DFT results

PBEsol gives tetragonal FeMn$_{5}$ (P4/mmm) (on the lattice of FeNi5) (remark: doubtful) a density of states within about 0.2 eV of the Fermi level of 1.311 states/eV per atom, a spin polarisation near the Fermi level of -10.34 % and a largest spin moment on one atom of 1.266 μB. LDA predicts that tetragonal Sn$_{2}$NbPbO$_{6}$ (P4mm) (on the lattice of Sn2TiPbO6) has a density of states within about 0.2 eV of the Fermi level of 0.183 states/eV per atom. MGGAC gives monoclinic Cu$_{8}$AgAu (P2/m) (on the lattice of Pt8AgAu) a density of states within about 0.2 eV of the Fermi level of 0.295 states/eV per atom. OFR2 predicts that rhombohedral tantalum(IV) selenide (R-3m) (+1.6% biaxial strain in the (0001) plane) has a density of states within about 0.2 eV of the Fermi level of 0.614 states/eV per atom and a mean Fermi velocity of 4.439 10⁵ m/s. r2SCAN+D3(BJ) gives trigonal ZrTaSTe$_{3}$ (P3m1) (+1.5% biaxial strain in the (0001) plane) a density of states within about 0.2 eV of the Fermi level of 0.617 states/eV per atom, an energy relative to the unstrained cell of 3.871 meV/atom and a mean in-plane stress, positive in tension of 1.599 GPa. r2SCAN predicts that La3YIn4 (P4/mmm) (+1.5% uniaxial strain along [100]) has a density of states within about 0.2 eV of the Fermi level of 0.479 states/eV per atom, an energy relative to the unstrained cell of 0.655 meV/atom and a uniaxial stress, positive in tension of 0.377 GPa. r2SCAN+SOC gives orthorhombic HfTaW$_{2}$Si$_{4}$ (Pmmm) a density of states within about 0.2 eV of the Fermi level of 0.483 states/eV per atom. HSE06 predicts that monoclinic La$_{4}$PbAsTe$_{2}$ (P2/m) has a density of states within about 0.2 eV of the Fermi level of 0.299 states/eV per atom. rev-vdW-DF2 predicts that trigonal TiMn$_{2}$Se$_{6}$ (P-3m1) (at 3 GPa) has a density of states within about 0.2 eV of the Fermi level of 0.510 states/eV per atom, a spin polarisation near the Fermi level of -32.12 % and a largest spin moment on one atom of 2.683 μB. WC predicts that B2 cobalt monosilicide (-4.5% biaxial strain in the (001) plane, other dimensions held) has a density of states within about 0.2 eV of the Fermi level of 0.685 states/eV per atom, a mean Fermi velocity of 3.218 10⁵ m/s, a spin polarisation near the Fermi level of -37.24 %, a largest spin moment on one atom of 0.390 μB, an energy relative to the unstrained cell of 65.29 meV/atom and a mean in-plane stress, positive in tension of -25.37 GPa. r2SCAN gives tetragonal NbIr (P4/mmm) (-2.4% biaxial strain in the (100) plane, other dimensions held) a density of states within about 0.2 eV of the Fermi level of 0.727 states/eV per atom, a mean Fermi velocity of 6.713 10⁵ m/s, an energy relative to the unstrained cell of 41.87 meV/atom and a mean in-plane stress, positive in tension of -18.28 GPa. HSE06 predicts that orthorhombic Ti$_{2}$BiSb$_{3}$ (Fmm2) (+1% biaxial strain in the (001) plane, other dimensions held) has a density of states within about 0.2 eV of the Fermi level of 0.193 states/eV per atom. r2SCAN predicts that AlB2-type PuB2 (P6/mmm) (+1% uniaxial strain along [0001]) (remark: not the ground state) has a density of states within about 0.2 eV of the Fermi level of 1.004 states/eV per atom, a mean Fermi velocity of 2.405 10⁵ m/s, a spin polarisation near the Fermi level of 53.85 %, a largest spin moment on one atom of 4.170 μB, an energy relative to the unstrained cell of 1.005 meV/atom and a uniaxial stress, positive in tension of 2.747 GPa. HISS gives D022 niobium trialuminide (+0.75% shear strain between [100] and [001]) a density of states within about 0.2 eV of the Fermi level of 0.114 states/eV per atom, an energy relative to the unstrained cell of 0.339 meV/atom and a shear stress of 0.928 GPa. BEEF-vdW predicts that tetragonal HfZrCoSi$_{2}$ (I-4m2) has a density of states within about 0.2 eV of the Fermi level of 0.702 states/eV per atom, a spin polarisation near the Fermi level of 32.55 %, a largest spin moment on one atom of 0.991 μB, a magnetocrystalline anisotropy (positive for an easy axis) of 0.059 meV/atom, a magnetocrystalline anisotropy per volume (positive for an easy axis) of 0.564 MJ/m³ and an orbital moment of the most magnetic element of 0.048 μB. r2SCAN predicts that MoPt2Cu (I4/mmm) has a density of states within about 0.2 eV of the Fermi level of 0.751 states/eV per atom and a mean Fermi velocity of 3.248 10⁵ m/s. N12 predicts that LiMgAg2Au3 (C2) has a density of states within about 0.2 eV of the Fermi level of 0.248 states/eV per atom. SCAN+rVV10 predicts that AgCuCl6 (R-3) has a density of states within about 0.2 eV of the Fermi level of 0.731 states/eV per atom. r2SCAN predicts that rhombohedral Ba$_{2}$IrAu (R3m) (-2.4% biaxial strain in the (0001) plane) (remark: doubtful: the average over energy may be far from the value at the Fermi level itself, and can even change the other way) has a density of states within about 0.2 eV of the Fermi level of 0.666 states/eV per atom. HSE06 gives orthorhombic Ti$_{3}$TaNb$_{2}$GeSi$_{2}$ (Amm2) a density of states within about 0.2 eV of the Fermi level of 0.450 states/eV per atom. PBEsol predicts that orthorhombic LaPdSi$_{2}$ (Cmcm) (+2.25% biaxial strain in the (001) plane, other dimensions held) has a density of states within about 0.2 eV of the Fermi level of 0.430 states/eV per atom, an energy relative to the unstrained cell of 14.85 meV/atom and a mean in-plane stress, positive in tension of 5.232 GPa. HSE06 predicts that rhombohedral Y$_{3}$C$_{2}$ (R-3m) (on the lattice of Y3O2) has a density of states within about 0.2 eV of the Fermi level of 0.301 states/eV per atom. HSE06 predicts that B2 RhAl (Pm-3m) (-2% biaxial strain in the (110) plane) has a density of states within about 0.2 eV of the Fermi level of 0.165 states/eV per atom and a mean Fermi velocity of 8.381 10⁵ m/s. N12 predicts that monoclinic FeCo$_{2}$Pt$_{4}$Ni (P2/m) has a density of states within about 0.2 eV of the Fermi level of 1.173 states/eV per atom, a spin polarisation near the Fermi level of -59.63 % and a largest spin moment on one atom of 2.769 μB. HSEsol predicts that monoclinic ordered Sr$_{0.5}$Ca$_{0.5}$PdAl$_{2}$Si (C2) has a density of states within about 0.2 eV of the Fermi level of 0.223 states/eV per atom. PBEsol gives Zr2Mo2CrC5 (R3m) (+1% uniaxial strain along [0001]) a density of states within about 0.2 eV of the Fermi level of 0.379 states/eV per atom, a spin polarisation near the Fermi level of 23.38 %, a largest spin moment on one atom of 1.632 μB, an energy relative to the unstrained cell of 1.052 meV/atom and a uniaxial stress, positive in tension of 3.409 GPa. LDA gives PuSb (P4/mmm) a density of states within about 0.2 eV of the Fermi level of 2.589 states/eV per atom, a mean Fermi velocity of 1.255 10⁵ m/s, a spin polarisation near the Fermi level of 80.27 %, a largest spin moment on one atom of 5.339 μB and an energy relative to the Pm-3m structure of -34.62 meV/atom. When PuSb (Fm-3m) is measured, the ordered moment is 0.75 μB (for Pu, at a low temperature, by neutron diffraction, on a single crystal). PBEsol gives hexagonal YFe$_{3}$Ni$_{2}$ (P6/mmm) a density of states within about 0.2 eV of the Fermi level of 1.090 states/eV per atom, a spin polarisation near the Fermi level of -43.34 % and a largest spin moment on one atom of 2.206 μB. PBEsol gives monoclinic Al$_{7}$Mn$_{2}$ (C2/m) a density of states within about 0.2 eV of the Fermi level of 0.405 states/eV per atom, a spin polarisation near the Fermi level of -10.48 % and a largest spin moment on one atom of 1.594 μB. GAM predicts that ScTe (P63/mmc) (+2% biaxial strain in the (0001) plane) has a density of states within about 0.2 eV of the Fermi level of 0.635 states/eV per atom, an energy relative to the unstrained cell of 0.486 meV/atom and a mean in-plane stress, positive in tension of 0.444 GPa. LDA predicts that monoclinic ordered Sn$_{0.6}$Ge$_{0.4}$ (Cm) (+3.6% shear strain between [100] and [010]) has a density of states within about 0.2 eV of the Fermi level of 0.431 states/eV per atom. HISS gives Pd3Au2AgIn2 (R3m) a density of states within about 0.2 eV of the Fermi level of 0.280 states/eV per atom.